{"formula": "hexagonal Gd2SSe2", "sg": "No. 187", "xc": "PBE", "density [g/cm³]": 5.394, "mean distance to the nearest neighbour [Å]": 2.804, "lattice constant a [Å]": 4.435, "lattice constant c [Å]": 9.120, "mean distance from the Gd site to its first shell of neighbours [Å]": 2.875}
{"formula": "chalcopyrite copper gallium diselenide", "xc": "PBEsol", "density [g/cm³]": 5.616, "mean distance to the nearest neighbour [Å]": 2.397, "lattice constant a [Å]": 5.575, "lattice constant c [Å]": 11.08, "mean distance from the Se site to its 4 nearest neighbours [Å]": 2.409, "measured": "density 5.56 g/cm³ (chalcopyrite), a = 5.614 Å"}
{"formula": "tetragonal Pb2ZrTaO6", "sg": "No. 123", "xc": "r²SCAN", "density [g/cm³]": 9.342, "mean distance to the nearest neighbour [Å]": 2.202, "lattice constant a [Å]": 4.112, "lattice constant c [Å]": 8.227, "mean distance from the Pb site to its 12 nearest neighbours [Å]": 2.909}
{"formula": "orthorhombic AlGaP2", "sg": "No. 25", "xc": "PBEsol", "density [g/cm³]": 3.236, "mean distance to the nearest neighbour [Å]": 2.363, "lattice constant a [Å]": 3.864, "lattice constant b [Å]": 3.864, "lattice constant c [Å]": 16.36}
{"formula": "hexagonal YMn6Sn4Ge2", "sg": "No. 191", "xc": "PBE", "density [g/cm³]": 8.029, "mean distance to the nearest neighbour [Å]": 2.652, "lattice constant a [Å]": 5.344, "lattice constant c [Å]": 8.687, "mean distance from the Y site to its 20 nearest neighbours [Å]": 3.228, "measured": "a = 5.399, c = 8.68 Å (295 K, powder XRD)"}
{"formula": "trigonal MoSTe", "sg": "No. 164", "xc": "PBE+D3(BJ)", "density [g/cm³]": 6.884, "mean distance to the nearest neighbour [Å]": 2.515, "lattice constant a [Å]": 3.319, "lattice constant c [Å]": 12.93, "mean distance from the Mo site to its 6 nearest neighbours [Å]": 2.563}
{"formula": "hexagonal GaHfAs2F", "sg": "No. 187", "xc": "PBEsol", "density [g/cm³]": 6.852, "mean distance to the nearest neighbour [Å]": 2.397, "lattice constant a [Å]": 3.861, "lattice constant c [Å]": 7.829, "mean distance from the As site to its first shell of neighbours [Å]": 2.423}
{"formula": "orthorhombic LuNiC2", "sg": "No. 38", "xc": "PBEsol", "density [g/cm³]": 9.533, "mean distance to the nearest neighbour [Å]": 1.802, "lattice constant a [Å]": 3.420, "lattice constant b [Å]": 4.459, "lattice constant c [Å]": 5.886, "mean distance from the Lu site to its 14 nearest neighbours [Å]": 2.701, "measured": "a = 3.45, b = 4.479, c = 5.986 Å (295 K, powder X-ray diffraction, on the paper's own axes)"}
{"formula": "cubic Li2PbIn", "sg": "No. 225", "xc": "PBEsol", "density [g/cm³]": 6.931, "mean distance to the nearest neighbour [Å]": 2.968, "lattice constant a [Å]": 6.853, "mean distance from the Pb site to its 8 nearest neighbours [Å]": 2.968}
{"formula": "VNiGeSi", "sg": "Pmn21", "xc": "PBEsol", "density [g/cm³]": 6.909, "mean distance to the nearest neighbour [Å]": 2.413, "lattice constant a [Å]": 4.012, "lattice constant b [Å]": 5.223, "lattice constant c [Å]": 4.826, "mean distance from the V site to its 12 nearest neighbours [Å]": 2.707}
{"formula": "PtFe5", "sg": "Cmmm", "xc": "PBE", "density [g/cm³]": 10.41, "mean distance to the nearest neighbour [Å]": 2.478, "lattice constant a [Å]": 4.187, "lattice constant b [Å]": 12.39, "lattice constant c [Å]": 2.918, "mean distance from the Fe site to its 12 nearest neighbours [Å]": 2.657}
{"formula": "rhombohedral MgZnSi2O6", "sg": "No. 146", "xc": "LDA", "density [g/cm³]": 4.613, "mean distance to the nearest neighbour [Å]": 1.805, "lattice constant a [Å]": 4.719, "lattice constant c [Å]": 13.54, "mean distance from the Si site to its 6 nearest neighbours [Å]": 1.790}
{"formula": "orthorhombic SrCaO2", "sg": "No. 62", "xc": "PBEsol", "density [g/cm³]": 4.284, "mean distance to the nearest neighbour [Å]": 2.333, "lattice constant a [Å]": 6.034, "lattice constant b [Å]": 3.484, "lattice constant c [Å]": 11.78, "shortest distance from Ca to another atom [Å]": 2.249}
{"formula": "trigonal Nb2Se3Te", "sg": "No. 164", "case": "P-3m1 site ordering, fraction of unlike pairs = 5%", "xc": "PBE+D3(BJ)", "density [g/cm³]": 7.033, "mean distance to the nearest neighbour [Å]": 2.623, "lattice constant a [Å]": 3.471, "lattice constant c [Å]": 24.90}
{"formula": "Hf3ZrSe8", "sg": "Pmm2", "xc": "PBEsol", "density [g/cm³]": 7.575, "mean distance to the nearest neighbour [Å]": 2.649, "lattice constant a [Å]": 4.565, "lattice constant b [Å]": 9.117, "lattice constant c [Å]": 6.629, "mean distance from the Se site to its 2 nearest neighbours [Å]": 2.653}
{"formula": "cubic perovskite CaSnO3", "sg": "Pm-3m", "xc": "PBEsol", "density [g/cm³]": 5.306, "mean distance to the nearest neighbour [Å]": 2.174, "lattice constant a [Å]": 4.015, "mean distance from the Ca site to its 12 nearest neighbours [Å]": 2.839, "measured": "a = 3.8 Å (diffraction); CaSnO3 (perovskite type, Pnma): density 5.572 g/cm³ (X-ray cell volume)"}
{"formula": "monoclinic Ga2Al2Sb3As", "sg": "No. 5", "xc": "PBE", "density [g/cm³]": 4.634, "mean distance to the nearest neighbour [Å]": 2.579, "lattice constant a [Å]": 8.634, "lattice constant b [Å]": 12.17, "lattice constant c [Å]": 8.641, "β of the conventional cell [°]": 90.00}
{"formula": "monoclinic Mg3Cd5O8", "sg": "No. 6", "xc": "LDA", "density [g/cm³]": 5.611, "mean distance to the nearest neighbour [Å]": 2.055, "lattice constant a [Å]": 5.943, "lattice constant b [Å]": 3.413, "lattice constant c [Å]": 11.13, "β of the conventional cell [°]": 90.02}
{"formula": "cubic NaPtInPb", "sg": "No. 216", "xc": "PBEsol", "density [g/cm³]": 11.05, "mean distance to the nearest neighbour [Å]": 2.976, "lattice constant a [Å]": 6.873, "mean distance from the Na site to its 8 nearest neighbours [Å]": 2.976}
{"formula": "monoclinic SnGe2O6", "sg": "No. 5", "xc": "PBEsol", "density [g/cm³]": 4.520, "mean distance to the nearest neighbour [Å]": 1.775, "lattice constant a [Å]": 9.151, "lattice constant b [Å]": 4.929, "lattice constant c [Å]": 5.864, "β of the conventional cell [°]": 90.14}
{"formula": "MoW", "sg": "P3m1", "xc": "r²SCAN", "density [g/cm³]": 14.28, "mean distance to the nearest neighbour [Å]": 2.709, "lattice constant a [Å]": 2.997, "lattice constant c [Å]": 12.54, "mean distance from the Mo site to its 12 nearest neighbours [Å]": 2.853}
{"formula": "trigonal MnRuCo2Pb2", "sg": "No. 164", "xc": "PBE", "density [g/cm³]": 11.95, "mean distance to the nearest neighbour [Å]": 2.670, "lattice constant a [Å]": 4.396, "lattice constant c [Å]": 5.715, "mean distance from the Pb site to its 11 nearest neighbours [Å]": 2.835}
{"formula": "monoclinic Sn4S7Se", "sg": "No. 6", "xc": "PBE+D3(BJ)", "density [g/cm³]": 4.682, "mean distance to the nearest neighbour [Å]": 2.594, "lattice constant a [Å]": 6.384, "lattice constant b [Å]": 3.687, "lattice constant c [Å]": 11.92, "β of the conventional cell [°]": 100.3}
{"formula": "GeGa2Se2Te2", "sg": "I-4m2", "xc": "r²SCAN", "density [g/cm³]": 6.014, "mean distance to the nearest neighbour [Å]": 2.612, "lattice constant a [Å]": 5.760, "lattice constant c [Å]": 10.41, "mean distance from the Ga site to its 6 nearest neighbours [Å]": 2.790}
{"formula": "cubic LiMgF3", "sg": "No. 221", "xc": "PBEsol", "density [g/cm³]": 2.520, "mean distance to the nearest neighbour [Å]": 2.098, "lattice constant a [Å]": 3.874, "mean distance from the Li site to its 12 nearest neighbours [Å]": 2.740}
{"formula": "tetragonal La2RuAlO6", "sg": "No. 123", "xc": "PBE", "density [g/cm³]": 7.063, "mean distance to the nearest neighbour [Å]": 2.067, "lattice constant a [Å]": 5.539, "lattice constant c [Å]": 3.846, "mean distance from the Ru site to its 6 nearest neighbours [Å]": 1.997}
{"formula": "cubic copper(II) selenide", "sg": "No. 225", "xc": "PBEsol", "density [g/cm³]": 7.343, "mean distance to the nearest neighbour [Å]": 2.526, "lattice constant a [Å]": 5.052, "mean distance from the Cu site to its 6 nearest neighbours [Å]": 2.526, "measured": "CuSe (klockmannite (α), P63/mmc): density 5.99 g/cm³"}
{"formula": "hexagonal Al2SeS", "sg": "No. 187", "xc": "PBE+D3(BJ)", "density [g/cm³]": 2.991, "mean distance to the nearest neighbour [Å]": 2.382, "lattice constant a [Å]": 3.637, "mean distance from the Al site to its 4 nearest neighbours [Å]": 2.428}
{"formula": "trigonal Lu2YSc3O9", "sg": "No. 156", "xc": "r²SCAN", "density [g/cm³]": 6.584, "mean distance to the nearest neighbour [Å]": 2.177, "lattice constant a [Å]": 3.503, "lattice constant c [Å]": 17.03, "mean distance from the Lu site to its 7 nearest neighbours [Å]": 2.311}
{"formula": "cubic MgCr4O8", "sg": "No. 216", "xc": "PBE", "density [g/cm³]": 4.129, "mean distance to the nearest neighbour [Å]": 1.949, "lattice constant a [Å]": 8.338, "mean distance from the Cr site to its 6 nearest neighbours [Å]": 1.968}
{"formula": "monoclinic Bi4O3Se3", "sg": "No. 5", "xc": "PBE+D3(BJ)", "density [g/cm³]": 8.210, "mean distance to the nearest neighbour [Å]": 2.392, "lattice constant a [Å]": 12.13, "lattice constant b [Å]": 3.887, "lattice constant c [Å]": 11.31, "β of the conventional cell [°]": 121.8}
{"formula": "trigonal WMoN2", "sg": "No. 156", "case": "P3m1 site ordering, fraction of unlike pairs = 12%", "xc": "r²SCAN", "density [g/cm³]": 12.65, "mean distance to the nearest neighbour [Å]": 2.161, "lattice constant a [Å]": 2.846, "lattice constant c [Å]": 23.04}